First-principles data

When Ga<sub>2</sub>AlPAs<sub>2</sub> (space group P3m1) (under biaxial strain of +0.75% in the (11-20) plane) is calculated with LDA, the theoretical smallest direct gap is 0.917 eV.
When InGa<sub>4</sub>AlN<sub>6</sub> (space group Cm) is calculated with PBEsol, the lattice constant a is 11.90 Å, the lattice constant b is 3.221 Å, the lattice constant c is 7.688 Å, the density is 5.898 g/cm³, the mean distance to the nearest neighbour is 1.941 Å and the β of the conventional cell is 105.3 °.
When Mn<sub>5</sub>Co<sub>3</sub>N<sub>2</sub> (space group Pmm2) (sheared by +2.4% between the [010] and [100] axes) is calculated with LDA (remark: doubtful), the mean distance to the nearest neighbour is 1.959 Å, the shortest distance from N to its first shell of neighbours is 1.810 Å and the longest distance from N to its first shell of neighbours is 1.850 Å.
When H4InNF4 (space group I4/mcm) is calculated with PET-MAD-S 1.6+D3(BJ) (machine-learned potential) (remark: without LO-TO splitting), the highest zone-center phonon is 3438 cm-1.
When Mn<sub>2</sub>OTe (space group Pmm2) is calculated with PBEsol (remark: doubtful), the density of states within about 0.2 eV of the Fermi level is 0.259 states/eV per atom.
We ran SCAN on bct Sn (space group I4/mmm) (-2.4% uniaxial strain along [100]) and found that its volume is 26.6 Å³/atom. When unstrained Sn (I4/mmm) is measured, the volume is 29.51 Å³/atom (diffraction).
We ran LAK on BaMnZn<sub>2</sub> (space group P4/mmm) (spin-restricted) and found that its density of states within about 0.4 eV of the Fermi level is 1.049 states/eV per atom.
When GaKZn2 (space group F-43m, No. 216) is calculated with PET-MAD-S 1.6 (machine-learned potential) (remark: doubtful: the cell is unstable against strain in DFT), the elastic constant C11 is 35.20 GPa, the elastic constant C12 is 24.32 GPa and the elastic constant C44 is -61.95 GPa.
We ran MACE-MPA-0+D3(BJ) (machine-learned potential) on LaLuAl<sub>2</sub>O<sub>6</sub> (space group R32) (uniaxial [0001] strain of +2%) and found that its energy relative to the unstrained cell is 4.373 meV/atom and its uniaxial stress, positive in tension is 6.633 GPa.
When Hf3ZrO8 (space group Amm2) (+0.75% biaxial strain in the (001) plane) is calculated with PBE, the volume is 11.4 Å³/atom.
When Sn<sub>2</sub>LaTaO<sub>6</sub> (space group C2/m) is calculated with SevenNet-l3i5+D3(BJ) (machine-learned potential), the volume is 15.6 Å³/atom.
We ran PW91 on Ru<sub>3</sub>Co<sub>2</sub>Ni (space group P-3m1) and found that its density of states within about 0.2 eV of the Fermi level is 1.357 states/eV per atom, its spin polarisation near the Fermi level is -8.05 % and its largest spin moment on one atom is 1.125 μB.
When BiSb<sub>3</sub>SeTe<sub>5</sub> (space group R3m) (under biaxial strain of +2% in the (0001) plane) is calculated with PBE+D3(BJ), the volume is 31.6 Å³/atom.
We ran MACE-MPA-0 (machine-learned potential) on ZrSiS (space group P4/nmm) and found that its lowest optical phonon at the zone centre (negative if imaginary) is 141.8 cm⁻¹.
When ordered GeSb<sub>2</sub>Se<sub>0.5</sub>Te<sub>3.5</sub> (space group Cm) (uniaxial [010] strain of -2.4%) is calculated with r2SCAN+rVV10, the longest distance from Te to its first shell of neighbours is 3.332 Å and the mean transverse strain is 0.827 %.
We ran PBEsol on TiC (space group P63/mmc) and found that its density is 4.206 g/cm³, its mean distance to the nearest neighbour is 2.069 Å, its lattice constant a is 3.583 Å, its lattice constant c is 4.253 Å and its mean distance from the Ti site to its 4 nearest neighbours is 2.083 Å. Experiment gives it a = 3.06 Å (hexagonal martensite, deformation-induced martensite). Experiment gives TiC (cubic, Fm-3m) a density of 4.94 g/cm³ (single crystal, 298 K).
When YLuO<sub>3</sub> (space group R-3c) is calculated with PBEsol, the electron effective mass is 0.46 m_e.
We ran MACE-MPA-0+D3(BJ) (machine-learned potential) on MgCd2ZnTe4 (space group P3m1) and found that its formation energy is -0.46 eV/atom.
When an ultrathin sheet of InS (uniaxially strained by +2.4% along a shortest lattice vector, transverse dimensions unchanged) is calculated with PBE+D3(BJ)+SOC, the energy relative to the unstrained cell is 3.344 meV/atom and the uniaxial stress, positive in tension is 1.312 N/m.
When ordered Ba<sub>0.5</sub>Ca<sub>0.5</sub>RuO<sub>3</sub> (space group I-42m) is calculated with r2SCAN, the formation energy is -2.03 eV/atom.
When CuGaW<sub>2</sub>O<sub>8</sub> (space group C2/c) (under biaxial strain of -2% in the (100) plane) is calculated with PBE0, the theoretical band gap is 2.44 eV.
We ran LDA (VWN) on AsBrNi2 (space group P-4m2, No. 115) and found that its theoretical band gap is 0.00 eV.
When TlO<sub>4</sub>Cl (space group F-43m) (under biaxial strain of +3% in the (001) plane) is calculated with LDA (remark: doubtful), the hole mass (harmonic mean over directions) is 2.148 m_e.
When NaLaTi<sub>2</sub>Se<sub>6</sub> (space group P4/mmm) is calculated with MACE-MPA-0 (machine-learned potential) (remark: without LO-TO splitting), the highest zone-center phonon is 209 cm-1.
When Cr<sub>2</sub>SbBr<sub>2</sub>I (space group Pmm2) is calculated with LDA, the volume is 25.1 Å³/atom.
We ran PBEsol on Ti5Nb2NiSi8 (space group Pm) (+1% biaxial strain in the (001) plane) and found that its lattice constant a is 4.962 Å, its lattice constant b is 3.640 Å, its lattice constant c is 13.03 Å, its density is 5.023 g/cm³, its mean distance to the nearest neighbour is 2.438 Å and its shortest distance from Nb to its first shell of neighbours is 2.523 Å.
We ran rVV10 on NbSTe (space group R3m) and found that its theoretical band gap is 0.00 eV.
We ran PBE on ordered Cd<sub>0.2</sub>Zn<sub>0.8</sub>S (space group R3m) (under biaxial strain of -2.4% in the (10-10) plane) and found that its volume is 20.5 Å³/atom.
When WReTe<sub>4</sub> (space group Cm) is calculated with r2SCAN (remark: doubtful: it includes the strain energy of another functional's geometry), the formation energy is 0.03 eV/atom.
When LaIr3Si2 (space group P6/mmm) is calculated with PBE+rVV10L, the formation energy is -0.93 eV/atom.
When NaNbS<sub>3</sub> (space group R3c) is calculated with SevenNet-0+D3(BJ) (machine-learned potential) (remark: without LO-TO splitting), the highest zone-center phonon is 467 cm-1.
When BaZnF<sub>4</sub> (space group Cmc2<sub>1</sub>) (uniaxial [100] strain of +1%) is calculated with rev-vdW-DF2, the theoretical band gap is 4.60 eV.